GLLB-SC predicts that ordered Si₀.₂₅Ge₀.₇₅O₂ [C2, monoclinic] (uniaxial strain ε = -1% along [010]) has a CBM effective mass of 0.56 m_e. GGA-PBEsol predicts that SiO2 [I41/amd] (+1.5% biaxial strain in the (100) plane) has a strain energy of 5.458 meV per atom and an average in-plane normal stress (+ tensile, − compressive) of 6.992 GPa. r2SCAN+rVV10 predicts that VTiI₆ [P-31m, trigonal] has a net spin moment of 0.37 Bohr magnetons per atom. PET-OMAD-S (machine-learned potential) gives ordered Ga₀.₅Al₀.₅P₀.₇₅As₀.₂₅ [Pm, monoclinic] a cell volume per atom of 20.9 Å^3/atom. PET-OMat-S (machine-learned potential) predicts that TaPb₂FeO₆ [Fm-3m, cubic] ((111)-plane biaxial strain: +2%) has a cell volume per atom of 13.2 Å^3/atom. PET-OMat-S (machine-learned potential) predicts that theta-CuGa₂ has a cell volume per atom of 17.0 Å^3/atom. When CuGa2 (P4/mmm) is measured, the volume is 15.59 Å³/atom (diffraction). GGA-PBE predicts that α-germanium(II) telluride has a CBM effective mass of 0.27 m_e. r²SCAN gives RbH [Fm-3m] (on the lattice of CsH) an isotropic Poisson ratio (VRH) of 0.107, a longitudinal sound velocity v_l (polycrystalline) of 2.490 km/s, a transverse wave speed c_T in a polycrystalline solid of 1.652 km/s and a Debye temperature (elastic) of 168.5 K. GGA-PBE predicts that AgCu2Sn [P3m1] has a formation enthalpy of 0.09 eV/atom. GGA-PBE predicts that Co₂RhTa [P4/mmm, tetragonal] has a product of resistivity and electron mean free path in the ab plane of 10.21 10⁻¹⁶ Ω m² and a c-axis resistivity–mean free path product of 9.539 10⁻¹⁶ Ω m². GFN1-xTB (tight binding) gives MoW₂S₆ [P3m1, trigonal] (remark: doubtful: it relaxed to a cell whose proportions differ from the given one's by over 8%; without LO-TO splitting) a maximum zone-center phonon frequency (no LO-TO splitting) of 447 cm⁻¹. r²SCAN predicts that InBPSb [R3m, rhombohedral] (3 GPa) has a cell volume per atom of 21.1 Å^3/atom. r²SCAN gives ordered Hf₀.₇₅Zr₀.₂₅O₂ [Amm2, orthorhombic] a cell volume per atom of 11.0 Å^3/atom. PET-MAD-S 1.6+D3(BJ) (machine-learned potential) gives ordered In₀.₈Al₀.₂As [R3m, rhombohedral] a cell volume per atom of 26.9 Å^3/atom. LDA predicts that NiPtMn₆N₂ [P4/mmm, tetragonal] has a cell volume per atom of 9.8 Å^3/atom. PET-OMat-S (machine-learned potential) gives rock-salt titanium(III) nitride (12 GPa) (remark: without LO-TO splitting) a maximum zone-center phonon frequency (no LO-TO splitting) of 534 cm⁻¹.